3C-SiC; AM05; cell parameter a: 4.356 angstrom [expt.: a = 4.349 Å (β (cubic))]
wurtzite GaN (#186); r2SCAN0; cell parameter a: 3.166 angstrom; c-axis lattice parameter: 5.147 angstrom [expt.: a = 3.189, c = 5.186 Å (wurtzite, quoted experimental value)]